First-principles data

Within non-SCC DFTB (tight binding), β-Si3N4 (under biaxial strain of +1.2% in the (0001) plane) is found to have a volume of 10.6 Å³ per atom. When unstrained Si3N4 (P63/m) is measured, the volume is 10.42 Å³/atom (diffraction).
Hf3Zr (Pmm2) (+2.4% biaxial strain in (010), no Poisson relaxation) was studied in GGA-PBEsol, where its min. optical phonon freq. at Γ (imag. as negative) equals 61.38 cm-1.
Within LDA, IrNi3GeSi3 (Pm) is found to have a calculated band gap of 0.00 eV.
Within PET-OMat-S (machine-learned potential), Pt2Co3Si10 (R-3m) is found to have a bulk modulus of 142 GPa.
zinc-blende ZnS (under uniaxial strain of +2.4% in the [111] direction) was studied in GW (G0W0@PBE), where its calculated minimum vertical band gap equals 3.199 eV. In the lab, unstrained ZnS (β, F-43m) shows a band gap of 3.6 eV (0 K).
TaSi4C5 (P3m1) was studied in revTPSS, where its mean density of states in a window of roughly ±0.2 eV centred on E_F equals 0.262 states/eV per atom.
Within r2SCAN+D3(BJ), Ti2Sn2S5Se3 (Pm) (-1.6% uniaxial strain along [100]) is found to have a volume of 22.4 Å³ per atom.
WS3 (P6/mmm) was studied in PBE+D3(BJ) (remark: doubtful), where its relative energy E_rel (reference: P4/nmm structure) equals 13.57 meV atom⁻¹.
Within GGA-PBE, ZrCoH3 (Cmcm) is found to have a mean density of states in a window of roughly ±0.2 eV centred on E_F of 0.378 states/eV per atom, an electron spin polarization in an energy window around E_F of 4.54 % and a maximum spin magnetic moment on a single atom of 0.617 μ_B.
Pb2ZrTiO6 (Amm2) (+2.25% biaxial strain in (001), no Poisson relaxation) was studied in GGA-PBE, where its directionally averaged hole effective mass (harmonic mean) equals 0.620 m0.
AlWMo2 (P2/m) (+1.6% biaxial strain in the (100) plane, other dimensions held) was studied in r²SCAN, where its average nearest-neighbor distance equals 2.685 angstrom, its minimum first-shell distance around W equals 2.712 angstrom and its distance from tungsten to the furthest atom in its first coordination sphere equals 2.765 angstrom.
Within r2SCAN+D3(BJ)-ATM, InSc3O6 (R-3) is found to have a ΔH_f of -3.36 eV per atom.
Within GGA-PBEsol, Ni6Si2Ge (P-6) (under an applied pressure of 15 GPa) (remark: doubtful: the k-mesh, or the interpolation on it, may be too coarse) is found to have a cell length a of 6.358 angstrom, a unit-cell parameter c of 2.643 angstrom and a distance from nickel to the furthest atom in its first coordination sphere of 2.643 angstrom.
SnO2 (C2) (under biaxial strain of -1% in the (001) plane) was studied in PBE0@PBE, where its calculated band gap equals 4.74 eV. Experimentally, unstrained SnO2 (rutile, P42/mnm) has a band gap of 3.7 eV.
LiInO2 (R-3m) was studied in mBJ, where its calculated band gap equals 4.25 eV. In the lab, LiInO2 (I41/amd) shows an optical gap of 4.0 eV (from a Tauc plot, at an unstated temperature, by diffuse reflectance, on a powder).
Within GGA-PBEsol, AlGa2P3 (I-4m2) (+3% biaxial strain in the (001) plane) is found to have a strain along the (001) plane normal of -2.900 %.
Within GGA-PBEsol, Ti3Sn (Cmcm) (under uniaxial strain of +2% in the [010] direction) is found to have a volume of 17.4 Å³ per atom.
Within Stillinger-Weber (force field), CdZnSeTe (Pmm2) (+2% biaxial strain in the (001) plane) is found to have a volume of 28.5 Å³ per atom.
alpha-quartz SiO2 was studied in MS2, where its calculated minimum vertical band gap equals 6.400 eV. Experiment gives SiO2 (P42/mnm) an optical gap of 8.75 eV (single crystal, 290 K, optical absorption threshold).
Within r²SCAN, WNi (P4/mmm) (under biaxial strain of +0.8% in the (001) plane) is found to have a mean density of states in a window of roughly ±0.2 eV centred on E_F of 0.822 states/eV per atom, an average Fermi velocity of 4.313 10⁵ m/s, a strain energy of 2.165 meV atom⁻¹ and a mean in-plane stress σ_∥ (positive = tensile) of 3.381 GPa.
Within PW91, C40 TaSi2 (P6422) is found to have a mean density of states in a window of roughly ±0.2 eV centred on E_F of 0.365 states/eV per atom.
GaAl2B3N6 (Cm) (+3% uniaxial strain along [100]) was studied in GGA-PBEsol, where its directionally averaged hole effective mass (harmonic mean) equals 0.796 m0, its strain energy equals 8.198 meV atom⁻¹ and its uniaxial stress (+ tensile, − compressive) equals 9.400 GPa.
Sm2FeB4 (Ibam) was studied in GGA-PBE, where its ΔH_f equals 0.06 eV per atom.
Zn2NCl (P3m1) (under biaxial strain of +2% in the (0001) plane) was studied in PBE+D3(BJ), where its min. optical phonon freq. at Γ (imag. as negative) equals 71.12 cm-1.